DFT results

[r2SCAN meta-GGA] Cd3Zn4SSe6 in Cm: energy of formation = -0.80 eV per atom
[optB88-vdW] rock-salt GaTe in Fm-3m: density of states within about 0.2 eV of the Fermi level = 0.442 states/eV per atom, mean Fermi velocity = 10.43 10⁵ m/s
[r²SCAN+rVV10] SnGeO3 in R-3, +2% uniaxial strain along [11-20], other dimensions held: mean distance to the nearest neighbour = 1.942 Å, shortest distance from O to its first shell of neighbours = 1.891 Å, longest distance from O to its first shell of neighbours = 1.909 Å
[r2SCAN meta-GGA] PtCuF6 in R-3, at 4 GPa: volume = 11.3 Å³ per atom [measured: PtCuF6 (P-1) at ambient pressure: volume 12.28 Å³/atom (diffraction)]
[SevenNet-0 (machine-learned potential)] TaGa2O4 in Imma (remark: doubtful: it relaxed to a cell whose proportions differ from the given one's by over 8%): volume = 15.8 Å³ per atom
[r2SCAN meta-GGA] In2GaP2As in Immm, at 5 GPa: longest distance from In to its first shell of neighbours = 2.764 Å, change in volume = -5.181 %
[DFT-LDA] TaSn3Se8 in P3m1 (remark: doubtful: it includes the strain energy of another functional's geometry): energy of formation = -0.40 eV per atom
[MGGAC] Bi2Sn3As6 in R3m: density of states within about 0.4 eV of the Fermi level = 0.230 states/eV per atom
[DFT (PBEsol)] CoMnVS4 in Cm, spins parallel: lattice constant a = 11.58 Å, lattice constant b = 3.157 Å, lattice constant c = 5.632 Å, density = 5.217 g/cm³, mean distance to the nearest neighbour = 2.241 Å
[HSE06 hybrid DFT] Ca3ScNSb2 in Immm: calculated smallest direct gap = 0.793 eV
[DFT (PBEsol)] BaCoSeSO8 in Cm, spins up-up-down: largest spin moment on one atom = 2.582 μB
[r²SCAN+D3(BJ)] Nb2Te9 in C2/c: volume = 32.6 Å³ per atom
[r2SCAN meta-GGA] brannerite-type ZnV2O6 in C2/m, +3% biaxial strain in the (010) plane, other dimensions held: hole mass (harmonic mean over directions) = 1.543 m_e, energy relative to the unstrained cell = 8.034 meV/atom, mean in-plane stress, positive in tension = 3.743 GPa
[r2SCAN meta-GGA] Cu2ZnSiS4 in Pmn21: calculated smallest direct gap = 1.818 eV [measured: smallest direct gap 3.48 eV (wurtz-stannite, single crystal, E parallel to c, extrapolated to 0 K, piezoreflectance)]
[DFT (PBEsol)] MgGa2O4 in Pnma, +1.12% shear strain between [100] and [010] (remark: doubtful): hole mass (harmonic mean over directions) = 4.763 m_e
[PET-OMAD-S (machine-learned potential)] Nb3Mo3GaGe in R3: lowest optical phonon at the zone centre (negative if imaginary) = 125.1 cm⁻¹